Simulation summary

Task: estimate the DFT (PBEsol) result for In5BN6 (space group P3m1).
Answer: average volume per atom 13.9 Å3/atom

Task: estimate the DFT (PBEsol) result for sphalerite-type CdTe (at 3 gigapascals).
Answer: average volume per atom 32.1 Å3/atom
Measurements on CdTe (F-43m) at ambient pressure find a volume of 34.01 Å³/atom (diffraction).